First-principles data

Compound  Symmetry  System  Theory  Remark  Result  lab value
orthorhombic dimagnesium silicate  Cmc21  B_Si, 1 in 6  GGA-PBEsol  -  net spin moment of the cell 1 μB; largest spin moment on one atom 0.513 μB  -
rhombohedral Y5Sc3As8  R-3m  neutral V_As (next to 3 Sc and 3 Y), 32-atom cell, from the pure elements  MACE-MPA-0 (machine-learned potential)  -  defect formation energy 2.97 eV  -
MoVC2  -  (10-10)-cut slab, about 10 Å thick  r2SCAN meta-GGA  -  density of states within about 0.2 eV of the Fermi level 0.572 states/eV per atom  -
orthorhombic H2HgNBr  Pmma  -  r2SCAN+D3(BJ)  -  mean electron mass 0.46 m_e  -
face-centered cubic elemental rhodium  -  Mo_Rh, 1 in 27  GGA-PBEsol  -  substitution energy -1.26 eV  -
tetragonal FrRb2Au3  P4/mmm  neutral V_Fr, 24-atom cell  r2SCAN meta-GGA  -  computed widest gap near the Fermi level 0.523 eV; computed gap between filled and empty levels 0.000 eV  -
Ba4SiCl4  C2/m  (010) surface, 9.3 Å film  HSE06 hybrid DFT  -  electron affinity 1.74 eV  -
dilead trioxide  -  (001)-cut slab, about 9 Å thick, with Sn for the outermost Pb  HISS  -  computed smallest direct gap 1.887 eV  -
tetragonal CaVF4  I41md  O_F (next to 1 Ca and 2 V), 1 in 16  HSE06 hybrid DFT  -  computed widest gap near the Fermi level 1.546 eV; computed gap between filled and empty levels 1.546 eV; net spin moment of the cell 11 μB; largest spin moment on one atom 2.432 μB  -
triclinic AgSnF6  P-1  -  r2SCAN meta-GGA  -  lattice constant a 5.164 Å; lattice constant b 5.167 Å; lattice constant c 5.672 Å  a = 5.204, b = 5.253, c = 5.632 Å (powder, on the paper's own axes)
tetragonal Ga2GeBi  I-42d  -  GGA-PBEsol  -  elastic constant C33 54.00 GPa; elastic constant C44 12.14 GPa; Poisson's ratio (Hill average) 0.434  -
Fe5Pt2PdNi2  P4/mmm  -  PET-OMat-S (machine-learned potential)  -  lowest optical phonon at the zone centre (negative if imaginary) 52.00 cm⁻¹  -
monoclinic BaAu4As2(100)  C2/m  4.0 Å film  r2SCAN meta-GGA  -  mean distance to the nearest neighbour 2.659 Å; distance between the film's outermost nuclei 2.695 Å; shortest distance between two atoms 2.479 Å  -
orthorhombic diindium selenide(001)  Cmcm  15.0 Å film  HSE06 hybrid DFT  doubtful: it includes the strain energy of another functional's geometry  surface energy 0.14 J/m2  -
Pd2CuAl3  P4/mmm  (110) surface, 8.6 Å film  PET-MAD-S 1.6 (machine-learned potential)  -  surface energy 1.18 J/m2  -
rutile MoO2  P42/mnm  (101) surface, 7.8 Å film  GGA-PBEsol  -  net moment 0.00 μB/atom  -